Within HSEsol, a (11$\bar{2}$0) slab of CuPt-type In$_{0.5}$Ga$_{0.5}$As (6.3 Å thick) is found to have an ionization potential of 5.36 eV. A (100) film of HfO$_2$ (roughly 9 Å in thickness, outermost Hf sites occupied by Zr) was studied in DFT-PBEsol, where its ionization potential equals 4.98 eV. A (001) slab of Hg$_2$P$_3$Cl (space group C2/c, monoclinic) (3.7 Å thick) was studied in DFT-PBE, where its ionization potential equals 5.28 eV. A (110) slab of zinc blende ZnS (5.8 Å thick) was studied in HSE06@PBE, where its ionization potential equals 6.87 eV. In the lab, it shows an ionisation energy of 7.5 eV ((110) face, photoemission). A (11$\bar{2}$0) slab of Zn$_2$HgSeTe$_2$ (space group P3m1, trigonal) (4.3 Å thick) was studied in DFT-PBE, where its ionization potential equals 5.32 eV. A (010) slab of ZrGe$_2$SiO$_8$ (space group Cmmm, orthorhombic) (9.6 Å thick) was studied in DFT-r2SCAN, where its ionization potential equals 7.16 eV. Within DFT-PBEsol, a (11$\bar{2}$0) slab of ordered InP$_{0.5}$As$_{0.5}$ (space group R3m, rhombohedral) (8.5 Å thick) is found to have an ionization potential of 5.07 eV. A (100) slab of beta-Ga$_2$O$_3$ (space group C2/m, monoclinic) (12.1 Å thick) was studied in r2SCAN+D3(BJ), where its ionization potential equals 7.42 eV. The (11-20) surface of MgZnO2 (space group P3m1) (6.6 Å film) was studied in DFT-PBE, where its ionization potential equals 5.81 eV. Within DFT (LDA), a (11$\bar{2}$0) slab of AlScSb$_2$ (space group R3m, rhombohedral) (8.9 Å thick) (remark: doubtful: the cells may differ in a second way, such as a distortion that only some of them made, so their differences needn't come from the stated change) is found to have an ionization potential of 5.22 eV. Within HSE06@PBE, the (110) surface of HfPtSi (space group F-43m) (10.8 Å film) (remark: doubtful: the step to a band edge, which was taken from another method's bands, may not hold here) is found to have an ionization potential of 4.23 eV. Within DFT-r2SCAN, a (100) slab of MgTe$_3$ (space group P$\bar{4}$2$_1$m, tetragonal) (7.8 Å thick) (remark: doubtful: the cells may differ in a second way, such as a distortion that only some of them made, so their differences needn't come from the stated change) is found to have an ionization potential of 5.55 eV. A (010) slab of Sn$_2$MgO$_3$ (space group P2$_1$/m, monoclinic) (4.0 Å thick) was studied in DFT-PBE, where its ionization potential equals 4.86 eV. A (110) slab of ordered Hf$_{0.5}$Zr$_{0.5}$O$_2$ (space group I4$_1$/a, tetragonal) (5.3 Å thick) was studied in DFT-PBE, where its ionization potential equals 5.62 eV. A sheet of GaSbSe2Te (space group R3m) (1 layer) was studied in DFT (LDA) (remark: doubtful), where its ionization potential equals 5.50 eV. Within DFT (LDA), a sheet of GaAl$_5$Te$_3$Se$_3$ (remark: doubtful) is found to have an ionization potential of 5.59 eV. The (100) surface of Mn2HgS3 (space group Imm2) (8.1 Å film) was studied in DFT-PBE, where its ionization potential equals 4.61 eV. Within PBEsol+D3(BJ), a sheet of rhombohedral Bi$_2$Se$_3$ (1 monolayer) is found to have an ionization potential of 5.77 eV. Within PBE+D3, a sheet of alpha-SnO (space group P4/nmm, tetragonal) (number of layers: 3) is found to have an ionization potential of 4.27 eV. As measured, SnO (P4/nmm) has an ionisation energy of 4.65 eV (film, p-type, measured in air, photoelectron spectroscopy in air). Within AM05, a (010) slab of Hg$_2$CdTe$_3$ (space group Imm2, orthorhombic) (20.7 Å thick) is found to have an ionization potential of 4.88 eV. A sheet of ordered Sb$_2$S$_{1.5}$Se$_{0.5}$Te was studied in HSEsol (remark: doubtful), where its ionization potential equals 5.52 eV. A (11$\bar{2}$0) slab of ordered In$_{0.5}$Al$_{0.5}$P (space group R3m, rhombohedral) (4.0 Å thick) was studied in DFT-r2SCAN, where its ionization potential equals 5.98 eV. The (0001) surface of alpha-quartz SiO2 (space group P3221) (7.3 Å film) was studied in PBE+D3(BJ), where its ionization potential equals 8.49 eV. In the lab, SiO2 (amorphous) shows an ionisation energy of 9.4 eV. Within PBEsol+D3, a (11$\bar{2}$0) slab of LuCsS$_2$ (space group P6$_3$/mmc, hexagonal) (3.9 Å thick) is found to have an ionization potential of 4.84 eV.